Computed values

Be3SnS2Te2 (space group P3m1), at 6 GPa
functional: r²SCAN
average volume per atom: 19.0 Å3/atom

HfZrRu2Sb2 (space group P-4m2)
functional: LAK
average volume per atom: 21.6 Å3/atom

La3YAg4Te8 (space group P1)
functional: r²SCAN
average volume per atom: 32.4 Å3/atom

Ni3ZnC (space group Pm-3m)
functional: HSE
average volume per atom: 10.4 Å3/atom

RbScGeBr3Cl3 (space group P1)
functional: GGA-PBEsol
average volume per atom: 32.9 Å3/atom

HfGeO4 (space group Cmmm), +3% biaxial strain in the (001) plane
functional: vdW-DF-cx
average volume per atom: 11.5 Å3/atom
observed: unstrained HfGeO4 (I41/a): volume = 10.34 Å³/atom (diffraction)

TaNb2S6 (space group Cm)
functional: LDA
average volume per atom: 18.1 Å3/atom

HfZrSiGeO8 (space group I-4m2)
functional: r2SCAN+D3(BJ)-ATM
average volume per atom: 11.2 Å3/atom

SrMn2Sn2 (space group I4/mmm)
functional: LDA
average volume per atom: 22.0 Å3/atom

wolframite indium tantalate, -0.5% uniaxial strain along [010]
functional: GGA-PBEsol
average volume per atom: 12.0 Å3/atom
observed: unstrained InTaO4 (P2/c): volume = 11.98 Å³/atom (diffraction)

Pt3Pd6Tl2Cd (space group C2/m)
functional: r²SCAN
average volume per atom: 16.4 Å3/atom

Ti2CAs (space group R3m)
functional: TPSS
average volume per atom: 13.3 Å3/atom

Ni5SiAs (space group P4/mmm)
functional: MACE-MPA-0 (machine-learned potential)
average volume per atom: 11.9 Å3/atom

Ag10PtAu (space group Fmmm), -1.5% biaxial strain in the (100) plane
functional: SOGGA
average volume per atom: 16.0 Å3/atom

WRu2Cu (space group Pmmm)
functional: r²SCAN
average volume per atom: 13.7 Å3/atom

titanium arsenide (space group P-6m2), -2% biaxial strain in the (0001) plane
functional: MACE-MPA-0 (machine-learned potential)
average volume per atom: 16.9 Å3/atom